Measurements on unstrained WO3 (P4/nmm) find a volume of 13.83 Å³/atom (diffraction). DFT (LDA) gives WO3 [P4/nmm] (-0.8% biaxial strain in the (001) plane) a cell volume per atom of 13.5 Å^3/atom.

PET-OMat-S+D3(BJ) (machine-learned potential) predicts that monoclinic Cd₃ZnSe₂Te₂ [Cm] (-3% uniaxial deformation along [001]) has a cell volume per atom of 29.6 Å^3/atom.

As measured, Cu (Fm-3m) has a volume of 11.81 Å³/atom (diffraction). DFT-PBE predicts that fcc Cu has a cell volume per atom of 12.0 Å^3/atom.

PBE+D3(BJ) predicts that trigonal Al₃B₃N₄Sb₂ [P3m1] (remark: doubtful: the cell may not be fully relaxed) has a cell volume per atom of 18.9 Å^3/atom.

GFN1-xTB (tight binding) gives monoclinic ZrMoS₄ [P2/m] (at p = 4 GPa) (remark: doubtful: it relaxed to a cell whose proportions differ from the given one's by over 8%) a cell volume per atom of 18.4 Å^3/atom.

MACE-MPA-0 (machine-learned potential) predicts that Hf5C2N3 [C2/m] (-3% biaxial strain in the (001) plane) has a cell volume per atom of 11.4 Å^3/atom.

MACE-MPA-0 (machine-learned potential) predicts that trigonal MnFe₅ [P-3m1] has a cell volume per atom of 11.5 Å^3/atom.

As measured, unstrained HfO2 (P21/c) has a volume of 11.53 Å³/atom (diffraction). DFT-PBEsol gives HfO2 [P42/nmc] (-0.8% biaxial strain in the (001) plane) a cell volume per atom of 10.7 Å^3/atom.

When unstrained K2HgO2 (I4/mmm) is measured, the volume is 21.47 Å³/atom (diffraction). DFT-PBE predicts that tetragonal K₂HgO₂ [I4/mmm] (biaxial ε∥ = -1%, (110) plane) has a cell volume per atom of 21.4 Å^3/atom.

PET-MAD-S 1.6 (machine-learned potential) predicts that tetragonal ZrTiPd₂Sn₂ [P-4m2] (at p = 6 GPa) has a cell volume per atom of 19.6 Å^3/atom.

DFT (LDA) predicts that monoclinic Hf₅Nb₃ [Pm] (at p = 20 GPa) has a cell volume per atom of 17.2 Å^3/atom.

GFN1-xTB (tight binding) predicts that trigonal TiMo₃S₇Se [P3m1] (remark: doubtful: it relaxed to a cell whose proportions differ from the given one's by over 8%) has a cell volume per atom of 18.1 Å^3/atom.

GFN1-xTB (tight binding) gives monoclinic ordered Sn₀.₂₅Ge₀.₃₇₅Si₀.₃₇₅ [Cm] (+1.2% uniaxial deformation along [100]) a cell volume per atom of 25.2 Å^3/atom.

PET-MAD-S 1.6 (machine-learned potential) gives cubic Si₈Ge₇C [F-43m] (biaxial ε∥ = +2%, (001) plane) a cell volume per atom of 20.1 Å^3/atom.

DFT-PBEsol gives orthorhombic NbSi₃C₂Ge₂ [Amm2] a cell volume per atom of 15.6 Å^3/atom.

In the lab, unstrained BaNiS2 (P4/nmm) shows a volume of 21.82 Å³/atom (diffraction). PET-MAD-S 1.6 (machine-learned potential) predicts that BaNiS2 [P4/nmm] (+1% uniaxial strain along [001]) has a cell volume per atom of 21.8 Å^3/atom.

optB88-vdW gives Ge3Si3N8 [Imm2] a cell volume per atom of 9.5 Å^3/atom.

Measurements on SiC (P3m1) find a volume of 10.34 Å³/atom (diffraction). DFT (LDA) predicts that 21R-SiC has a cell volume per atom of 10.5 Å^3/atom.

PET-OMat-S (machine-learned potential) predicts that monoclinic TiNb₃O₈ [P2/m] has a cell volume per atom of 11.9 Å^3/atom.

DFT-PBEsol gives Pb2ZrTiO6 [I4mm] (+1.6% uniaxial strain along [001]) a cell volume per atom of 13.4 Å^3/atom.

PET-OMat-S (machine-learned potential) gives tetragonal Pb₃HfZr₂O₉ [P4/mmm] (at p = 10 GPa) a cell volume per atom of 13.8 Å^3/atom.

LAK gives hexagonal NbAl [P-6m2] a cell volume per atom of 17.7 Å^3/atom.

DFT-PBEsol gives cubic double perovskite ScPb₂SbO₆ a cell volume per atom of 13.2 Å^3/atom.

PET-OMat-S (machine-learned potential) predicts that CoVO4 [Cmmm] has a cell volume per atom of 9.5 Å^3/atom.

In the lab, In2O3 (R-3c) shows a volume of 12.61 Å³/atom (diffraction). DFT-PBEsol predicts that In2O3 [Pbcn] has a cell volume per atom of 12.4 Å^3/atom.

When CaMg2 (P63/mmc) is measured, the volume is 28.62 Å³/atom (diffraction). PET-OMat-S (machine-learned potential) gives hexagonal Laves phase CaMg₂ a cell volume per atom of 28.2 Å^3/atom.

SevenNet-l3i5 (machine-learned potential) gives tetragonal Ba₂TiWO₆ [P4/mmm] a cell volume per atom of 13.9 Å^3/atom.

GFN1-xTB (tight binding) gives orthorhombic SnSi₂Ge₃ [C222] (biaxial ε∥ = -2%, (001) plane) a cell volume per atom of 24.0 Å^3/atom.

DFT-PBE gives tetragonal AlMoCo₆ [P4/mmm] a cell volume per atom of 11.3 Å^3/atom.

In experiments on Sr2MgReO6 (I4/mmm), the volume is 12.30 Å³/atom (diffraction). MACE-MPA-0 (machine-learned potential) gives Sr2MgReO6 [Fm-3m] a cell volume per atom of 12.8 Å^3/atom.

GFN1-xTB (tight binding) gives hexagonal ordered W₀.₇₅Mo₀.₂₅S₂ [P-6m2] a cell volume per atom of 17.1 Å^3/atom.

PET-OMat-S (machine-learned potential) predicts that rhombohedral ordered NiGe₀.₂₅Si₀.₇₅ [R3] has a cell volume per atom of 11.9 Å^3/atom.